alpha-trimagnesium diantimonide, in the unit cell of Mg3Bi2; DFT-PBE (remark: doubtful: the gap is so narrow that the bands may be crossed or inverted); theoretical smallest direct gap 0.816 eV
TiZrCa2O6 (Fm-3m, No. 225); DFT-HSE06; theoretical smallest direct gap 3.996 eV
La2BiAl3O9 (P-3m1); PBE0; theoretical smallest direct gap 5.157 eV
GaIn5As2P4 (P1, No. 1), uniaxial strain ∥ [010]: -3%; PBE+D3; theoretical smallest direct gap 0.364 eV
VMgAsO6 (Cm, No. 8), under 1.5 GPa pressure; DFT (LDA); theoretical smallest direct gap 2.213 eV
Sr4ZrHf3O12 (Pmmm), at 2 GPa; mBJ; theoretical smallest direct gap 4.965 eV
Sn2SeTe, sheet, +3% biaxial strain in its plane; HSE06@PBE; theoretical smallest direct gap 1.281 eV
ZrHf3O8 (Amm2, No. 38); DFT-PBEsol; theoretical smallest direct gap 4.445 eV
periclase (magnesia); GW (G0W0 from PBE); theoretical smallest direct gap 7.217 eV; vs measured: band gap = 7.77 eV (reflectance)
VScAs2Br2 (Pm, No. 6); GW (G0W0 from PBE); theoretical smallest direct gap 1.011 eV
Pb2BiTaO6 (Pmm2); DFT-HSE06; theoretical smallest direct gap 2.448 eV
h-scandium mononitride (P63/mmc, No. 194); DFT-HSE06; theoretical smallest direct gap 2.286 eV; vs measured: ScN (rock-salt, Fm-3m): smallest direct gap = 2.1 eV
GaAl3O6 (R-3); r²SCAN0; theoretical smallest direct gap 8.159 eV; vs measured: GaAl3O6 (alloy, R-3c): band gap = 7.88 eV (film, XPS energy-loss onset)
cubic perovskite caesium cadmium chloride, +3% equibiaxial strain in (001); DFT (LDA); theoretical smallest direct gap 2.165 eV; vs measured: unstrained CsCdCl3 (P63/mmc): optical gap = 4.75 eV (optical absorption)
BaGaSnH (P3m1); DFT-HSE06; theoretical smallest direct gap 0.691 eV
aluminium antimonide (AlSb) (F-43m, No. 216), uniaxial strain ∥ [001]: +1.5%; GW (G0W0 from PBE); theoretical smallest direct gap 2.255 eV; vs measured: unstrained AlSb (F-43m): smallest direct gap = 2.15 eV